First-principles data

With HSE06@PBE, we obtain for AlGa2N3 in Imm2, orthorhombic (-1% uniaxial strain along [010]) a calculated minimum direct energy gap of 3.828 eV. When AlGa2N3 (alloy, P63mc) is measured, the band gap is 4.09 eV (film, photoluminescence peak).
Calculations on Ti3Si5C8 in P-4, tetragonal with PET-OMAD-S (machine-learned potential) yield a bulk elastic modulus of 190 GPa.
With GGA-PBEsol, we obtain for NiAs-type chromium antimonide (no spin) a D(E) averaged from about 0.2 eV below to about 0.2 eV above E_F of 1.079 states/eV per atom, a Drude ħω_p (rms average over x, y and z) of 3.187 eV, an in-plane Drude plasma frequency of 2.318 eV, a c-axis Drude plasma frequency of 4.440 eV, a ρ × λ (directional average) of 14.59 10⁻¹⁶ Ω m² and a resistivity–mean free path product in the basal plane of 30.34 10⁻¹⁶ Ω m².
With PBE0, we obtain for Sc3Si2N3O4 in I-4m2 a calculated minimum direct energy gap of 4.223 eV.
With PET-MAD-S 1.6+D3(BJ) (machine-learned potential), we obtain for zinc selenide (ZnSe) in P4/nmm, tetragonal (+1.5% biaxial strain in the (001) plane) an E(ε) − E(0) of 1.932 meV atom⁻¹ and an average in-plane stress (tensile positive) of 0.911 GPa.
Calculations on vanadium disulfide (VS2) in P-3m1, trigonal (on the lattice of HfS2) with PBE+D3(BJ) yield a D(E) averaged from about 0.2 eV below to about 0.2 eV above E_F of 0.927 states/eV per atom, an average v_F of 1.394 10⁵ m/s, a near-E_F spin polarization of 89.73 % and a largest local spin magnetic moment μ_spin of 1.219 μ_B.
Calculations on bismuth scandate (BiScO3) in R3m, rhombohedral (at 5 GPa) with r2SCAN meta-GGA (remark: without LO-TO splitting) yield a maximum zone-center phonon frequency (no LO-TO splitting) of 650 cm-1.
Calculations on SrSnTi2O6 in P4/mmm with SevenNet-0 (machine-learned potential) yield an atomic volume of 12.3 A^3/atom.
With vdW-DF-cx, we obtain for ReNb in Pm-3m (at 4 GPa) a calculated band gap E_g of 0.00 eV. Measurements on ReNb (phase not stated) at ambient pressure find a band gap of 0 eV (a metal, no gap).
With r2SCAN meta-GGA, we obtain for CuInO in P4_322, tetragonal (at 4.5 GPa) a unit cell dimension a of 4.715 angstrom, a unit-cell edge length c of 9.100 angstrom, a crystal density of 6.381 g/cm^3, an average nearest-neighbor distance ⟨d_NN⟩ of 1.973 angstrom, a minimum distance from Cu to its nearest neighbors of 1.820 angstrom and a d_max from Cu to its first coordination shell of 1.820 angstrom.
With PET-OMat-S (machine-learned potential), we obtain for cubic potassium hexabromoosmate (+1% uniaxial strain along [001]) an E(ε) − E(0) of 0.112 meV atom⁻¹ and a uniaxial tensile stress (negative in compression) of 0.104 GPa.
With GGA-PBEsol, we obtain for AlYO3 in P3m1 (+2% biaxial strain in the (0001) plane, other dimensions held) a calculated band gap E_g of 2.55 eV.
Calculations on ordered Sn0.5Ge0.5C2 in P3m1, trigonal with PET-MAD-S 1.6 (machine-learned potential) yield a formation enthalpy of 1.14 eV/atom.
Calculations on Ti4WC2N3 in R3m with TPSS (remark: doubtful: it includes the strain energy of another functional's geometry) yield a formation enthalpy of -1.22 eV/atom.
With rigid-ion Morse (force field), we obtain for ZrAl2O5 in Cmcm, orthorhombic (remark: without LO-TO splitting) a maximum zone-center phonon frequency (no LO-TO splitting) of 1025 cm-1.
Calculations on Mo2Ta in P-3m1, trigonal with GGA-PBEsol yield a D(E) averaged from about 0.2 eV below to about 0.2 eV above E_F of 0.503 states/eV per atom, an average v_F of 7.633 10⁵ m/s, a Voigt–Reuss–Hill shear modulus of 107.3 GPa, a Young's modulus (Voigt–Reuss–Hill average) of 282.7 GPa, an elastic constant C11 of 398.4 GPa and an elastic constant C12 of 179.9 GPa.
Calculations on MnTaB4 in Pmmm, orthorhombic with GGA-PBE yield an atomic volume of 8.6 A^3/atom.
With GGA-PBE, we obtain for ordered Zr0.25Ti0.75Si2 in C222, orthorhombic (+2% uniaxial strain along [100]) a D(E) averaged from about 0.4 eV below to about 0.4 eV above E_F of 0.349 states/eV per atom.
With DFT-LDA, we obtain for HFeO2 in Cmcm, orthorhombic a magnetic moment per atom of 0.25 μB/atom.
Calculations on ordered W0.25Mo0.75C in P6_3/mmc, hexagonal (+2.4% biaxial strain in the (0001) plane, other dimensions held) with DFT-LDA yield a D(E) averaged from about 0.4 eV below to about 0.4 eV above E_F of 0.367 states/eV per atom, an E(ε) − E(0) of 29.64 meV atom⁻¹ and an average in-plane stress (tensile positive) of 18.31 GPa.
Calculations on W3Ta2Ti in P2/m, monoclinic (-1.2% biaxial strain in the (100) plane) with EAM (force field) yield an atomic volume of 16.5 A^3/atom.
With GGA-PBE, we obtain for SnPb3Se4 in P4/mmm, tetragonal an atomic volume of 29.5 A^3/atom.
With DFT-LDA, we obtain for SnFe4Ti2C in P4/mmm, tetragonal (at 2.5 GPa) a unit cell dimension a of 3.923 angstrom, a unit-cell edge length c of 5.717 angstrom, a crystal density of 8.489 g/cm^3, an average nearest-neighbor distance ⟨d_NN⟩ of 2.386 angstrom, a minimum distance from Ti to its nearest neighbors of 2.343 angstrom and a d_max from Ti to its first coordination shell of 2.858 angstrom.
With HSE06@PBE, we obtain for ordered In0.75Ga0.25Se0.75S0.25 in P3m1, trigonal (at 2 GPa) a calculated minimum direct energy gap of 1.126 eV.